DFT results

crystal  symmetry  experiment  theory  remark  result
MgZnSe2  Pmn21  -  HSE  -  calculated direct gap Eg^dir 2.89 eV; mass density 4.16 g cm⁻³; energy above the convex hull of competing phases 12 meV/atom
tetragonal AgZn2InS4  I-42m  -  r²SCAN  -  calculated direct gap Eg^dir 1.52 eV
orthorhombic AgMg2F5  Cmcm  -  HSE  -  calculated direct gap Eg^dir 4.28 eV; calculated band gap including spin-orbit coupling 4.23 eV
tetragonal Zn2TeS  P-4m2  ZnS0.5Te0.5 (alloy): band gap = 2.36 eV  HSE  -  calculated direct gap Eg^dir 1.88 eV; calculated band gap including spin-orbit coupling 1.63 eV; mass density 4.97 g cm⁻³; energy above the convex hull of competing phases 66 meV/atom
monoclinic Sr2AlH7  C2/c  -  HSE  -  calculated direct gap Eg^dir 4.37 eV; mass density 2.92 g cm⁻³; energy above the convex hull of competing phases -22 meV/atom
hexagonal ScGaO3  P63cm  -  HSE  -  calculated direct gap Eg^dir 5.07 eV; mass density 4.98 g cm⁻³; energy above the convex hull of competing phases 3 meV/atom
tetragonal CuGaGeTe4  I-4  -  HSE  -  calculated direct gap Eg^dir 1.24 eV; calculated band gap including spin-orbit coupling 0.53 eV
tetragonal Ga2TeS2  I41md  -  HSE  -  calculated direct gap Eg^dir 3.14 eV
monoclinic Cu2MgSiSe2S2  C2  -  HSE06+D3  -  calculated direct gap Eg^dir 2.68 eV; mass density 4.26 g cm⁻³; energy above the convex hull of competing phases 17 meV/atom
tetragonal K5CuI4  I4/mmm  -  HSE  -  calculated direct gap Eg^dir 2.55 eV
Mg3Ga2S6  R-3m  -  HSE  -  calculated direct gap Eg^dir 2.37 eV
orthorhombic Ag2PbSeS2  Cmc21  -  HSE06+D3  -  calculated direct gap Eg^dir 0.24 eV; calculated band gap including spin-orbit coupling 0.25 eV; mass density 6.16 g cm⁻³; energy above the convex hull of competing phases 183 meV/atom
tetragonal In2SnSe  I-42d  -  HSEsol  -  calculated direct gap Eg^dir 0.16 eV; calculated band gap including spin-orbit coupling 0.07 eV; mass density 5.56 g cm⁻³; energy above the convex hull of competing phases 57 meV/atom
monoclinic Ca2Hf3O8  C2/m  -  r²SCAN0  -  calculated direct gap Eg^dir 7.14 eV; mass density 6.80 g cm⁻³; energy above the convex hull of competing phases 66 meV/atom
Ta2O5  C2  Ta2O5 (Amm2): band gap = 4.0 eV (powder, diffuse reflectance); Ta2O5 (phase not stated): band gap = 4.0 eV (approximate), density = 8.2 g/cm³ (printed as specific gravity)  r²SCANh  -  calculated direct gap Eg^dir 4.23 eV; calculated band gap including spin-orbit coupling 3.69 eV; mass density 9.42 g cm⁻³; energy above the convex hull of competing phases 423 meV/atom
tetragonal Cd3BeSe4  I-42m  -  HSE  -  calculated direct gap Eg^dir 2.03 eV
orthorhombic CdBeSe2  Pna21  -  HSE  -  calculated direct gap Eg^dir 2.82 eV; calculated band gap including spin-orbit coupling 2.69 eV
Sc2GeO5  C2/c  -  HSE  -  calculated direct gap Eg^dir 6.21 eV
tetragonal Na2HgGeTe4  I-4  -  HSE  -  calculated direct gap Eg^dir 1.68 eV
monoclinic lithium metagermanate  C2/c  Li2GeO3 (Cmc21): optical gap = 6.0 eV  HSE  -  calculated direct gap Eg^dir 6.65 eV; calculated band gap including spin-orbit coupling 6.47 eV
trigonal barium calcium niobate  P-3m1  -  r²SCANh  -  calculated direct gap Eg^dir 4.30 eV; calculated band gap including spin-orbit coupling 4.16 eV; mass density 5.91 g cm⁻³; energy above the convex hull of competing phases -59 meV/atom
In2AlN3  Cmc21  -  HSE  -  calculated direct gap Eg^dir 2.10 eV; mass density 6.12 g cm⁻³; energy above the convex hull of competing phases 63 meV/atom
orthorhombic lithium aluminum diselenide  Pna21  band gap = 3.6 eV (powder, optical band gap)  HSE  -  calculated direct gap Eg^dir 4.17 eV
rhombohedral NaSbTe2  R-3m  NaSbTe2 (alloy, Fm-3m): band gap = 0.47 eV  HSE  -  calculated direct gap Eg^dir 1.47 eV; calculated band gap including spin-orbit coupling 0.96 eV
IrSbS  Pca21  -  HSE  -  calculated direct gap Eg^dir 2.22 eV
BaNi2F6  P-31m  -  r²SCAN+U  -  calculated direct gap Eg^dir 5.10 eV
tetragonal potassium aluminium tetrafluoride  P4/mbm  -  HSE  -  calculated direct gap Eg^dir 9.69 eV
rhombohedral Mn2FeTaO6  R3  -  HSE  -  calculated direct gap Eg^dir 2.71 eV; calculated band gap including spin-orbit coupling 2.69 eV
Sr3CoIrO6  R-3c  -  HSE  -  calculated direct gap Eg^dir 1.73 eV
CsNdZnTe3  Cmcm  -  HSE  4f levels left out  calculated direct gap Eg^dir 2.11 eV
trigonal Mg3BiSb  P3m1  -  r²SCAN  -  calculated direct gap Eg^dir 1.05 eV
monoclinic Be2Ge2As3P  C2  -  HSE  -  calculated direct gap Eg^dir 1.69 eV; mass density 4.55 g cm⁻³; energy above the convex hull of competing phases 4 meV/atom